Calculated properties

According to r2SCAN+rVV10, hexagonal AlBN₂ in P-6m2, #187 has a calculated bandgap of 3.53 eV.

At the PBEsol level, Mg2TlZn in F-43m (on the lattice of Mg2TlAl) shows a calculated bandgap of 0.00 eV.

At the LAK level, orthorhombic Sn₃Si₂C₃ in Amm2, #38 shows a calculated bandgap of 0.00 eV.

At the HSE06 level, rocksalt barium monosulfide in Fm-3m, #225 shows a calculated bandgap of 3.05 eV. Measurements on it find a band gap of 3.8 eV (rock salt).

According to HSE06@PBE, rhombohedral KNbO3 in R3m (-0.8% biaxial strain in the (0001) plane) has a calculated bandgap of 4.20 eV.

According to GW (G0W0@PBE), BC2P in P2221 has a calculated bandgap of 1.54 eV.

At the PBE level, ScZnTlC2 in P-4m2 (at 5 GPa) shows a calculated bandgap of 0.00 eV.

According to vdW-DF2, a nanosheet of diarsenic triselenide has a calculated bandgap of 1.44 eV.

According to HSE06@PBE, monoclinic WMoO₆ in P2₁/m, #11 (under biaxial strain of +3% in the (001) plane, other dimensions fixed) has a calculated bandgap of 1.70 eV.

At the HSE06@PBE level, tetragonal AlInGa₆As₈ in I-42m, #121 (uniaxial strain ε = +0.5% along [100]) shows a calculated bandgap of 1.42 eV.

At the PBEsol level, a nanosheet of BiSb₃Se₂Te₄ (-0.5% uniaxial strain along the shortest lattice vector) shows a calculated bandgap of 0.64 eV.

At the revTPSS level, orthorhombic CdHgS₂ in Pmn2₁, #31 (constrained to the CdHgSe₂ lattice) shows a calculated bandgap of 0.17 eV.

At the LDA level, Pb2SnTiO6 in P4mm shows a calculated bandgap of 2.20 eV.

At the HSE06 level, tetragonal zirconium titanate in P-4m2, #115 (at 2 GPa) shows a calculated bandgap of 3.98 eV. Measurements on ZrTiO4 (alloy, Pbcn) at ambient pressure find a band gap of 3.65 eV (diffuse reflectance at room temperature).

At the AM05 level, monoclinic MgHg₃Se₄ in Pm, #6 shows a calculated bandgap of 0.00 eV.

According to rSCAN, Pd2AuAgZn2 in P-6m2 has a calculated bandgap of 0.00 eV.

At the WC level, hcp copper (+2.4% (11-20) biaxial strain) shows a calculated bandgap of 0.00 eV. In experiments on unstrained Cu (phase not stated), the band gap is 0 eV (a metal, no gap).

According to TPSS, tetragonal V₅B₂Si in I4/mcm, #140 (-1% (001) biaxial strain) has a calculated bandgap of 0.00 eV.

At the PBEsol level, Cs2CuScCl6 in P-3m1 (-1.5% biaxial strain in the (11-20) plane) shows a calculated bandgap of 1.70 eV.

According to optB86b-vdW, B1 yttrium(III) nitride has a calculated bandgap of 0.15 eV. When it is measured, the band gap is 1.5 eV.

At the PBE level, a nanosheet of hafnium(IV) sulfide (+0.75% in-plane uniaxial strain perpendicular to the shortest lattice vector) shows a calculated bandgap of 1.40 eV.

According to rSCAN, a nanosheet of Re₂Mo₂S₅Se₃ has a calculated bandgap of 0.28 eV.

According to r2SCAN, orthorhombic AlB₃N₃P in Imm2, #44 (at 3 GPa) has a calculated bandgap of 1.32 eV.

At the PBE0@PBE level, a nanosheet of Mo₃S₄Te₂ (-0.8% uniaxial strain along the shortest lattice vector) shows a calculated bandgap of 2.73 eV.